DFT-r2SCAN predicts that Mg4 Rh5 Sc1 (No. 123) (remark: doubtful) has a DOS within ~0.2 eV of EF of 0.491 states/eV per atom.

SevenNet-l3i5 (machine-learned potential) predicts that Mg substituting for Ga in Nb2GaC MAX phase (P63/mmc) (1 in 8) has a substitution energy E_sub of 1.10 eV.

DFT-HSE06 predicts that Ga substituting for Pt in La8RuIrPt2 (P2/m) (1 in 8) has a DOS within ~0.4 eV of EF of 0.752 states/eV per atom.

DFT-HSE06 predicts that Pd_Rh in B1 Rh3 Zr1 (No. 221) (1 in every 24 substituted) (remark: doubtful: it includes the strain energy of another functional's geometry) has a substitution energy E_sub of 1.00 eV.

DFT-r2SCAN predicts that Ta5Tl3 (Cmmm) has a DOS within ~0.4 eV of EF of 0.506 states/eV per atom.

DFT-PBEsol gives Zn_Ir in Ge4 Ir1 (No. 152) (1 in every 6 substituted) a DOS within ~0.4 eV of EF of 0.289 states/eV per atom.

rev-vdW-DF2 predicts that neutral H_i in C3 V4 (No. 65) (supercell of 28 atoms) has a DOS within ~0.4 eV of EF of 0.583 states/eV per atom.

DD-r²SCANH gives neutral Kr_i in Cd1 Cl6 Cs1 Tl1 (No. 149) (supercell of 27 atoms) a calculated max. energy gap near EF of 5.653 eV and a calculated electronic gap between occupied and empty levels of 5.653 eV.

SevenNet-0 (machine-learned potential) gives Ir1 O3 Sr2 (No. 71) a volume of 15.6 Å³/atom.

DFT-r2SCAN gives Bi3 Ga1 In2 (No. 10) a unit-cell parameter a of 3.472 Å, a unit-cell parameter b of 4.809 Å, a cell parameter along the c axis of 3.428 Å, a volumetric mass density of 8.960 g/cm³, a mean NN distance of 3.402 Å and a mean separation ⟨d⟩ between indium and its 12 closest neighbors of 3.444 Å.

SCAN+rVV10 predicts that Ag substituting for Au (next to 2 Si) in Ba2Au3Si (Pmm2) (1 in 12) (remark: doubtful: it includes the strain energy of another functional's geometry) has a substitution energy E_sub of 1.06 eV.

PET-MAD-S 1.6+D3(BJ) (machine-learned potential) predicts that ZnSnS3 (R-3) has a formation energy from the elements of -0.68 eV/atom.

r²SCAN+D4 predicts that a sheet of Ga6 Se1 Te5 (No. 8) (2 layers thick) has a calculated band gap of 1.57 eV.

r²SCAN+D3(BJ)-ATM predicts that neutral Vac_S in a sheet of Hf2 S6 Sn1 (supercell of 36 atoms) (remark: doubtful) has an electron affinity χ of 5.41 eV.

HSE06+D3(BJ) predicts that P substituting for S (site 5 of 7) in Ta2W2S7Te (P3m1) (1 in 21) has a DOS within ~0.4 eV of EF of 0.275 states/eV per atom.

optB88-vdW gives Ge12 Si3 Sn1 (No. 6) a calculated electronic gap between occupied and empty levels of 0.000 eV.

DFT-PBEsol predicts that the (010) surface of NiWO4 (P2/c) (5.6 Å film) (remark: not the ground state) has a surface formation energy of 1.05 J m⁻².

DFT-PBEsol gives Co1 Fe2 Mn1 Pt2 (1 1 0) (No. 99) (5.6 Å thin film) a surface formation energy of 2.60 J m⁻².

SOGGA predicts that NiCu3 (R-3m) has a DOS within ~0.2 eV of EF of 0.543 states/eV per atom.

DFT-HSE06 predicts that the (100) surface of stannite CuZn2InS4 (I-42m) (8.1 Å film) has a calculated band gap of 2.40 eV.

r²SCAN+rVV10 predicts that K3 Ni1 O2 (No. 136) has a volume of 20.6 Å³/atom. Measurements on K3 Ni1 O2 (P41212) find a volume of 21.34 Å³/atom (diffraction).

PET-OMat-S (machine-learned potential) gives Mn1 Sb1 Ti1 (No. 62) an arithmetic mean of the Voigt and Reuss shear moduli of 33.02 GPa, an E_Hill of 87.92 GPa, a Poisson's ratio νH in the Hill approximation of 0.331, a polycrystalline longitudinal elastic wave velocity vl of 4.290 km/s, a transverse sound velocity vt of the polycrystalline aggregate of 2.156 km/s and an elastic Debye temperature θD of 277.3 K.

MS0 gives N1 Y2 (11-20) (No. 166) (8.7 Å thin film) a work function of 3.13 eV.

DFT-PBEsol predicts that Yb2AgAuIn4 (Amm2) (remark: doubtful: two programs disagree under PBEsol) has a DOS within ~0.4 eV of EF of 3.425 states/eV per atom.